PBEsol+U+V (U and V by linear response) gives 3R-copper scandium oxide (element: Cu) an energy gap at the PBEsol+U+V level of 2.43 eV. When CuScO2 (R-3m) is measured, the optical gap is 3.88 eV (3-layer polytype, powder, UV-vis absorption spectra).